Computed values

## AgCuCl2 in P3m1
GGA-PBE results
Debye characteristic temperature from elastic data: 138.8 K

## TiO2(B), (1 0 0)-oriented surface, t_film = 11.6 Å
LAK results
remark: doubtful: the cell's symmetry or starting geometry may have kept it from a lower structure
conduction band minimum below the vacuum level: 4.2 eV
experiment: TiO2 (phase not stated): electron affinity = 4.1 eV

## (0 1 0)-oriented MoWGeSi3 surface in #38, t_film = 9.1 Å
DFT-LDA results
E_vac − E_F: 4.6 eV

## Al3In2As4Sb in #8, substitutional Se impurity at the As site (SeAs) (site 4 of 4), 1 out of 12
GGA-PBE results
lattice parameter a: 7.406 angstrom
unit-cell parameter b: 4.270 angstrom
cell parameter along the c axis: 17.50 angstrom
⟨d⟩ from the doped site to its 4 NNs: 2.649 angstrom
volumetric strain based on volume per atom: 0.939 %

## (10-10)-oriented hexagonal GaInO3 surface, t_film = 11.5 Å
GGA-PBEsol results
ionization potential: 6.0 eV

## Ru in #225, substitutional Co atom (CoRu), 1 out of 27
r²SCAN results
electronic density of states near the Fermi level (within about 0.4 eV): 1.019 states/eV per atom

## Ni3Pt2PdGe2Si in #6
PET-OMat-S (machine-learned potential) results
formation enthalpy: -0.4 eV atom⁻¹

## ordered Zr0.25Ti0.75O2 in #21, substitutional Nb impurity at the Ti site (NbTi) (site 1 of 2), 1 out of 9
GGA-PBEsol results
remark: doubtful: it includes the strain energy of another functional's geometry
substitution energy: 1.5 eV

## MgS in P63mc, Hg substituting for Mg (site 2 of 2), 1 in 16
DFT-LDA results
lattice parameter a: 3.979 angstrom
cell parameter along the c axis: 12.90 angstrom
⟨d⟩ from the doped site to its 4 NNs: 2.521 angstrom
volumetric strain based on volume per atom: 0.769 %

## SnTiSe4 in #164, substitutional Nb impurity at the Ti site (NbTi), +1% biaxial strain in the (0001) plane, 1/4 doping
SevenNet-l3i5 (machine-learned potential) results
remark: doubtful: it includes the strain energy of another functional's geometry
substitution energy: 1.0 eV

## BiInIr in #216
TPSS results
electronic density of states near the Fermi level (within about 0.4 eV): 0.478 states/eV per atom

## Hf2FeCuO6 in #146, neutral Hf interstitial (Hf_i), 40-atom cell, μ_i = μ_i(pure element)
GGA-PBE results
energy of formation: -3.7 eV

## SnO in #31, sheet, 3-layer
PBE+D3 results
conduction band minimum below the vacuum level: 3.2 eV
experiment: SnO (P4/nmm): electron affinity = 3.8 eV (printed film about 4 nm thick, UPS)

## Ti3Ni3Cd2Si in Amm2
MACE-MPA-0 (machine-learned potential) results
remark: doubtful: the cell and its end members may not have kept one structure
mixing enthalpy with respect to P-62m TiNiCd and P-62m TiNiSi: -16.73 meV per atom

## HfSiC2 in R3m, neutral Si vacancy, 28-atom cell
GGA-PBE results
average nearest-neighbor outward relaxation at the defect site: 0.447 angstrom
largest atomic shift in the host crystal: 0.545 angstrom

## HfTiS2Se2 in P-3m1, neutral Se-on-S antisite, 24-atom cell, from the pure elements
SevenNet-0 (machine-learned potential) results
remark: doubtful: it includes the strain energy of another functional's geometry
energy of formation: 0.2 eV

## InGaSSe, As substituting for S in a sheet, 1 in 9
GGA-PBE results
conduction band minimum below the vacuum level: 5.5 eV

## IrLaSi3 in #107, neutral Ir antisite on the Si site (IrSi) (5-fold site), calculated in a cell of 25 atoms
r²SCAN results
average nearest-neighbor outward relaxation at the defect site: -0.008 angstrom
largest atomic shift in the host crystal: 0.046 angstrom

## LiSrN in P42/mmc
PET-OMat-S (machine-learned potential) results
mean atomic volume: 18 Å3/atom

## (10-10)-oriented 1T-NiTe2 surface, t_film = 6.7 Å
r2SCAN+rVV10 results
theoretical band gap E_g: 0.0 eV
experiment: bulk NiTe2 (P-3m1): band gap = 0 eV (a metal, no gap)

## (1 1 0)-oriented chalcopyrite SnZnP2 surface in #122, t_film = 4.0 Å
GGA-PBE results
ionization potential: 5.3 eV
experiment: SnZnP2 (I-42d): ionisation energy = 5.2 eV

## In2SeS in R3m, neutral Se vacancy, 28-atom cell
HSE06@PBE results
theoretical width of the largest electronic gap close to E_F: 1.342 eV
theoretical energy of the lowest unoccupied state relative to the highest occupied state: 1.342 eV

## HfGeO4 in #65
DFT-LDA results
lattice parameter a: 6.455 angstrom
unit-cell parameter b: 6.576 angstrom
cell parameter along the c axis: 3.023 angstrom
ρ: 8.157 g/cm^3
mean nearest-neighbor separation: 1.922 angstrom
mean separation ⟨d⟩ between germanium and its 6 closest neighbors: 1.918 angstrom

## (0 1 0)-oriented C54 TiSi2 surface, t_film = 10.2 Å
optB86b-vdW results
E_vac − E_F: 4.8 eV
experiment: TiSi2 (Fddd): work function = 3.95 eV

## β-PbLi in #221
MS2 results
electronic density of states near the Fermi level (within about 0.4 eV): 0.336 states/eV per atom

## Ga7Al7Sb2As12 in R3, far pair
LAK results
remark: doubtful: it includes the strain energy of another functional's geometry
pair interaction energy E_int (negative values indicate attraction): 0.030 eV

## Ru3YSi2 in #191
PET-MAD-S 1.6 (machine-learned potential) results
mean atomic volume: 16 Å3/atom

## (11-20)-oriented PtCo surface in #166, t_film = 9.3 Å
rev-vdW-DF2 results
remark: doubtful: it includes the strain energy of another functional's geometry
E_surf: 2.4 J m-2

## Ti3SrBa2O9 in #38, neutral Ti vacancy (VTi) (site 1 of 3), 30-atom cell, μ_i = μ_i(pure element)
GGA-PBEsol results
energy of formation: 14.9 eV

## ScSb, (001) film, about 12 Å thick
PW91 results
electronic density of states near the Fermi level (within about 0.2 eV): 0.170 states/eV per atom

## IrLaGe in #109, substitutional Pb impurity at the Ir site (PbIr), 1 out of 10
r2SCAN+rVV10 results
remark: doubtful: it includes the strain energy of another functional's geometry
substitution energy: 1.3 eV

## VZrS4, sheet
GGA-PBE results
E_vac − E_F: 5.9 eV